{"formula": "BaAlBO3F2", "sg": "P-62c", "expt.": "BaAlBO3F2 (P63/m): volume 12.12 Å³/atom (diffraction)", "xc": "PBEsol", "volume [Å³ per atom]": 12}
{"formula": "ordered Sn0.5Si0.5O2", "sg": "P2", "case": "+1.5% axial strain in the [100] direction", "xc": "rigid-ion Morse (force field)", "volume [Å³ per atom]": 15}
{"formula": "tetragonal WO3", "sg": "P4/ncc", "expt.": "volume 13.74 Å³/atom (diffraction)", "xc": "PBEsol", "volume [Å³ per atom]": 14}
{"formula": "CsHgBr3", "sg": "Pm-3m", "case": "-3% axial strain in the [111] direction", "expt.": "unstrained CsHgBr3 (trigonal noncentrosymmetric, P32): band gap 3.0 eV (powder, UV-vis diffuse reflectance)", "xc": "HSE06", "calculated band-gap energy [eV]": 0.0}
{"formula": "cesium thallium trichloride", "sg": "Fm-3m", "case": "+1% axial strain in the [110] direction", "xc": "PBEsol", "remark": "doubtful", "harmonic average of the effective mass of holes over crystal directions [m₀]": 0.572}
{"formula": "Pb3ZrTi2O9", "sg": "P4/mmm", "xc": "SevenNet-0 (machine-learned potential)", "volume [Å³ per atom]": 13}
{"formula": "Zr3Ag", "sg": "Pm-3m", "case": "-1.5% (001) biaxial strain, out-of-plane dimension fixed", "xc": "EAM (force field)", "remark": "without LO-TO splitting", "highest Γ-point phonon frequency [cm⁻¹]": 211}
{"formula": "AuInSn3", "sg": "Cc", "xc": "r2SCAN", "remark": "doubtful: it includes the strain energy of another functional's geometry", "formation energy [eV/atom]": 0.0}
{"formula": "Ba2TiSnO6", "sg": "P4/mmm", "case": "-1% isotropic strain within the (001) plane", "xc": "SevenNet-l3i5 (machine-learned potential)", "strain energy [meV/atom]": 2.705, "mean in-plane stress σ∥ (positive = tensile) [GPa]": -3.175}
{"formula": "Ba2ZrPbO6", "sg": "Fm-3m", "case": "-1% isotropic strain within the (001) plane", "xc": "PBE", "remark": "doubtful", "effective mass of electrons [m₀]": 0.37}
{"formula": "AgTlSe2", "sg": "P3m1", "expt.": "AgTlSe2 (P-31m): volume 28.01 Å³/atom (diffraction)", "xc": "PBEsol", "volume [Å³ per atom]": 28}
{"formula": "AuAlPI", "sg": "R3m", "xc": "PBE+D3(BJ)", "average DOS within approximately ±0.2 eV of the Fermi level [states/eV per atom]": 0.342, "mean Fermi velocity ⟨vF⟩ [10⁵ m/s]": 4.912}
{"formula": "ordered Zr0.5Ti0.5N", "sg": "C2/m", "case": "-3% axial strain in the [001] direction", "xc": "PBEsol", "average DOS within approximately ±0.4 eV of the Fermi level [states/eV per atom]": 0.375, "strain energy [meV/atom]": 12.10, "uniaxial stress σ (positive in tension) [GPa]": -12.20}
{"formula": "c-hafnia", "expt.": "HfO2 (monoclinic, P21/c): band gap 5.7 eV", "xc": "r2SCAN0", "calculated band-gap energy [eV]": 6.6}
{"formula": "ordered CuIn0.5Al0.5O2", "sg": "P-3m1", "xc": "AM05", "remark": "doubtful", "harmonic average of the effective mass of holes over crystal directions [m₀]": 3.149}
{"formula": "IGZO", "sg": "Imma", "case": "relaxed from Imma structure 1", "xc": "PBEsol", "volume [Å³ per atom]": 12}